DFT results

Within vdW-DF-cx, tetragonal HfSiC2 [P-4m2, no. 115] (remark: without LO-TO splitting) is found to have a maximum zone-center phonon frequency (no LO-TO splitting) of 756 cm^-1.
minrecordite (CaZnC2O6) was studied in DFT-r2SCAN, where its electron effective mass equals 1.05 mₑ.
Within DFT-PBEsol, trigonal RuCu2Al [P-3m1, no. 164] is found to have an E_f of 0.10 eV atom⁻¹.
Within DFT-PBEsol, LaOF [R-3m] (on the lattice of YOF) is found to have a mean nearest-neighbour (NN) spacing of 2.299 angstrom and an average distance from the La site to its 8 nearest neighbors of 2.330 angstrom.
Within PET-OMat-S (machine-learned potential), zinc-blende InP [F-43m] is found to have an atomic volume of 26.5 Å3/atom. Measurements on it find a volume of 25.41 Å³/atom (diffraction).
ScInN2 [R-3m] was studied in DFT-PBEsol, where its electron effective mass equals 0.69 mₑ.
Within PET-OMat-S (machine-learned potential), L12 MgAg3 (-0.8% biaxial strain in the (001) plane) is found to have an atomic volume of 17.9 Å3/atom. Experimentally, unstrained MgAg3 (Pm-3m) has a volume of 17.34 Å³/atom (diffraction).
cubic tripotassium bismuthide was studied in MACE-MPA-0 (machine-learned potential), where its atomic volume equals 40.1 Å3/atom. In experiments on K3Bi (P63/mmc), the volume is 45.17 Å³/atom (diffraction).
Within DFT-PBEsol, tetragonal diplatinum silicide (at 6 GPa) is found to have a unit cell dimension a of 3.905 angstrom, a unit cell dimension c of 5.869 angstrom, a mass density of 15.52 g cm⁻³, a mean nearest-neighbour (NN) spacing of 2.442 angstrom, a shortest Si nearest-neighbour distance of 2.442 angstrom and a longest Si bond length in the first coordination shell of 2.442 angstrom. Measurements on Pt2Si (I4/mmm) at ambient pressure find a = 3.933, c = 5.91 Å and a density of 16.268 g/cm³ (X-ray).
Within DFT-PBEsol, CaAl2Si2-type BaMg2As2 [P-3m1] (remark: without LO-TO splitting) is found to have a maximum zone-center phonon frequency (no LO-TO splitting) of 266 cm^-1.
Within DFT-PBEsol, cubic Laves phase LuAl2 is found to have a mass density of 6.736 g cm⁻³, a mean nearest-neighbour (NN) spacing of 2.868 angstrom, a unit cell dimension a of 7.672 angstrom and an average distance from the Lu site to its 16 nearest neighbors of 3.216 angstrom. In experiments on it, the density is 6.552 g/cm³ (X-ray density) and a = 7.742 Å (Cu2Mg type).
rhombohedral KYO2 [R-3m, no. 166] was studied in DFT-PBEsol, where its single-crystal elastic constant C13 equals 35.91 GPa, its single-crystal elastic constant C33 equals 144.8 GPa, its single-crystal elastic constant C44 equals 36.17 GPa, its polycrystalline Poisson's ratio ν (Hill average) equals 0.245, its longitudinal wave speed cL in a polycrystal equals 6.159 km s⁻¹ and its polycrystalline transverse sound velocity equals 3.579 km s⁻¹.
Within PBE+D3, tetragonal CdZnSe2 [P-4m2, no. 115] (-2% uniaxial strain along [001]) is found to have an E_strained − E_unstrained of 1.013 meV per atom and an axial stress under uniaxial loading (tensile positive) of -0.647 GPa.
CuAu-ordered Ga2PAs (+2.25% biaxial strain in the (001) plane, other dimensions held) was studied in GW (G0W0 from PBE), where its theoretical minimum direct band gap equals 1.418 eV. Measurements on GaP0.5As0.5 (alloy, F-43m) find a smallest direct gap of 2.04 eV (polycrystal, 1e+17 carriers per cm³, 300 K, electroreflectance).
Within DFT-PBE, zinc-blende gallium(III) antimonide (-2% biaxial strain in the (001) plane) is found to have a theoretical electronic band gap of 0.00 eV. As measured, unstrained GaSb (zincblende, F-43m) has a band gap of 0.81 eV (4 K).
A15 trimolybdenum silicide [Pm-3n, no. 223] was studied in DFT-PBEsol (remark: doubtful), where its density of states N(E) averaged over approximately EF ± 0.2 eV equals 0.409 states/eV per atom.